DFT results

zinc-blende ZnSe (space group F-43m, No. 216), under biaxial strain of +1% in the (111) plane by Stillinger-Weber (force field) -> strain-induced change in total energy 1.609 meV per atom, ⟨σ∥⟩ (tension positive) 1.163 GPa
GeSb2Se4 (space group I-4m2, No. 119) by BLYP (remark: doubtful: it includes the strain energy of another functional's geometry) -> E_f -0.04 eV/atom
ordered Hg0.25Zn0.75S0.5Te0.5 (space group P3m1, No. 156) by PET-OMAD-S (machine-learned potential) -> isotropic shear modulus μ (Hill approximation) 19.49 GPa, Young's modulus (Voigt–Reuss–Hill average) 52.04 GPa, c11 73.25 GPa, c12 38.83 GPa, c13 36.13 GPa, c33 112.4 GPa
W2MoS9 (space group Cmmm), at 2 GPa by GFN1-xTB (tight binding) -> N(E) within ~0.4 eV of EF 0.488 states/eV per atom
NbAlLu4O10 (space group Cc, No. 9), under biaxial strain of -3.6% in the (100) plane by SevenNet-l3i5 (machine-learned potential) -> strain-induced change in total energy 9.458 meV per atom, ⟨σ∥⟩ (tension positive) -0.097 GPa
TaNaSO2 (space group P4/mmm, No. 123) by DFT (LDA) (remark: doubtful) -> hole conductivity effective mass (directional harmonic mean) 0.447 m₀
AgPtRu2 (space group P3m1, No. 156), under 4 GPa by SCAN -> N(E) within ~0.4 eV of EF 0.642 states/eV per atom
H4CoO2BrCl (space group Cm), spins alternating (001) planes by DFT-PBE -> density 2.690 g cm⁻³, average distance from each atom to its closest neighbor 1.386 angstrom
AlNi2 (space group P-3m1, No. 164), under biaxial strain of +1% in the (11-20) plane by DFT (LDA) -> cell volume per atom 11.0 A^3/atom
Sn7Si5 (space group C2, No. 5) by HSEsol -> calculated energy gap 0.66 eV
Zn3PBi (space group Pmm2), +0.8% biaxial strain in the (001) plane by DFT-PBE -> N(E) within ~0.2 eV of EF 0.245 states/eV per atom, strain-induced change in total energy 0.372 meV per atom, ⟨σ∥⟩ (tension positive) 0.411 GPa
ZrCrCu6 (space group Pmm2) by MACE-MPA-0 (machine-learned potential) -> bulk modulus B0 132 GPa
2H-plumbous iodide (space group P-3m1, No. 164), under biaxial strain of -1.2% in the (0001) plane by PBE+D3(BJ) -> a 4.504 angstrom, unit cell dimension c 7.056 angstrom, density 6.176 g cm⁻³, average distance from each atom to its closest neighbor 3.232 angstrom, minimum distance from I to its nearest neighbors 3.232 angstrom, longest I bond length in the first coordination shell 3.232 angstrom [experiment: unstrained PbI2 (hexagonal, layered, P-3m1): density = 6.2 g/cm³; unstrained PbI2 (trigonal, P-3m1): a = 4.56 Å (quoted experimental value)]
Pd3Co3FeMn (space group P4mm, No. 99) by DFT-PBEsol -> density 10.08 g cm⁻³, average distance from each atom to its closest neighbor 2.506 angstrom, a 3.731 angstrom, unit cell dimension c 7.180 angstrom, ⟨dNN⟩ (Pd site, 12-fold coordination) 2.662 angstrom
Al3CuNiRu3 (space group Amm2, No. 38), under biaxial strain of +1% in the (001) plane by DFT-PBE -> a 3.045 angstrom, b-axis length 8.445 angstrom, unit cell dimension c 8.250 angstrom, density 7.927 g cm⁻³, average distance from each atom to its closest neighbor 2.552 angstrom, minimum distance from Ru to its nearest neighbors 2.563 angstrom
bütschliite CaK2C2O6, under biaxial strain of +1.5% in the (0001) plane by DFT (LDA) -> average electron effective mass 1.24 m₀